Computed values

- VSn₂S₅Se (No. 156): LDA density of states within about 0.2 eV of the Fermi level 0.303 states/eV per atom, spin polarisation near the Fermi level 89.06 %, largest spin moment on one atom 1.123 μB
- RuPdSi₂ (No. 225), at the lattice parameters of RuPdGa₂: PBEsol density of states within about 0.2 eV of the Fermi level 0.949 states/eV per atom, mean Fermi velocity 3.738 10⁵ m/s, Drude plasma energy (mean over directions) 6.593 eV, resistivity times mean free path, ρλ (mean over directions) 6.887 10⁻¹⁶ Ω m²
- BaSrCa₂S₄ (No. 65): HSE06 calculated band gap 3.30 eV
- TiNb₂CN₂ (No. 164): r2SCAN volume 10.5 Å³/atom
- Cd₅S₂Se₃ (No. 160), (0001) in-plane biaxial strain of -0.5%: Stillinger-Weber (force field) lowest optical phonon at the zone centre (negative if imaginary) 44.45 cm⁻¹
- AlPS₃Se (No. 1), (001) in-plane biaxial strain of +0.8%: MS-PBEl calculated smallest direct gap 2.766 eV
- Hf₂MoCu (No. 225): LDA density of states within about 0.2 eV of the Fermi level 0.709 states/eV per atom, mean Fermi velocity 4.113 10⁵ m/s
- Hf₃Sb (No. 221): PET-OMat-S (machine-learned potential) (remark: without LO-TO splitting) top optical phonon 147 cm-1
- Mn2Co3Tl (Cmmm): PET-OMat-S (machine-learned potential) volume 13.2 Å³/atom
- half-Heusler HfPtGe (F-43m): rSCAN calculated smallest direct gap 1.619 eV
- Ga₃P₂As (No. 156): PBEsol energy of formation -0.37 eV/atom
- TiNbO₄ (No. 119): PBEsol+DMFT largest lasting moment of a d shell in the paramagnet 0.736 μB, largest instantaneous moment of a d shell 1.350 μB, mass enhancement of the quasiparticles 2.984
- Ga5Si (P-62m), on the lattice of Al5Si: PBEsol density of states within about 0.2 eV of the Fermi level 0.394 states/eV per atom, Drude plasma energy (mean over directions) 13.26 eV, Drude plasma energy (in the basal plane) 13.34 eV, Drude plasma energy (along c) 13.10 eV, resistivity times mean free path, ρλ (mean over directions) 4.660 10⁻¹⁶ Ω m², resistivity times mean free path, ρλ (in the basal plane) 4.625 10⁻¹⁶ Ω m²
- Y₂NiAg (No. 38): RPA@r2SCAN energy of formation -0.36 eV/atom
- wurtzite zinc sulfide (No. 186): HSE06 calculated band gap 3.47 eV; vs experiment: band gap = 3.91 eV (2H, 2 K, gap at Gamma)
- K2TaBiO6 (Fm-3m): SevenNet-l3i5+D3(BJ) (machine-learned potential) volume 13.8 Å³/atom
- Zr₄Ga₃Si₅ (No. 8): PBEsol volume 16.9 Å³/atom
- lithium oxide (Li₂O) (No. 136), (110) in-plane biaxial strain of -1.2%: r2SCAN+D3(BJ)-ATM static permittivity 7.1; vs experiment: unstrained Li2O (Fm-3m): static permittivity = 6 (at 7-15 GHz, before irradiation, microwave cavity perturbation)
- SrAl2Te4 (I422), -0.75% biaxial strain in the (001) plane: r2SCAN-L calculated smallest direct gap 1.801 eV
- Sr₂CaLaIr (No. 123): HSE06 (remark: without LO-TO splitting) top optical phonon 140 cm-1
- Ni₃Pb (No. 139): HSE06 density of states within about 0.4 eV of the Fermi level 0.458 states/eV per atom, highest zone-centre vibration of the computed cell 238.7 cm⁻¹
- Zr₂InN (No. 160): LAK density of states within about 0.2 eV of the Fermi level 0.415 states/eV per atom, mean Fermi velocity 4.445 10⁵ m/s
- Ba₂HfS₂Te₂ (No. 139): PBEsol volume 30.2 Å³/atom
- MgCdHg₂S₄ (No. 8): HSE06 calculated smallest direct gap 1.417 eV
- Cu₃InAl₂ (No. 123): optB88-vdW (remark: doubtful: it relaxed to a cell whose proportions differ from the given one's by over 8%) energy of formation -0.04 eV/atom
- BaMg₂Bi₂O₈ (No. 148): evGW@r2SCAN calculated band gap 3.33 eV
- CuNi₂Si (No. 123): HSE06 (remark: doubtful: it includes the strain energy of another functional's geometry) energy of formation -0.30 eV/atom
- In4SnO8 (C2/m), -1.6% uniaxial strain along [001]: PBEsol (remark: without LO-TO splitting) top optical phonon 692 cm-1
- TiNi₂ (No. 63), [010] axis strained uniaxially by -1%: r2SCAN+rVV10 volume 12.0 Å³/atom
- cristobalite-type BPO4 (I-4), at 4 GPa: PET-OMAD-S (machine-learned potential) volume 10.0 Å³/atom; vs experiment: BPO4 (I-4) at ambient pressure: volume = 10.38 Å³/atom (diffraction)
- Li5CuO4 (C2/m): PBEsol energy of formation -1.61 eV/atom
- Ni₂CuIn (No. 123): PBEsol resistivity times mean free path, ρλ (mean over directions) 15.87 10⁻¹⁶ Ω m², resistivity times mean free path, ρλ (in the basal plane) 20.25 10⁻¹⁶ Ω m², resistivity times mean free path, ρλ (along c) 11.07 10⁻¹⁶ Ω m², energy relative to the I4/mmm structure 8.80 meV/atom, Poisson's ratio (Hill average) 0.311, longitudinal speed of sound in a polycrystal 5.211 km/s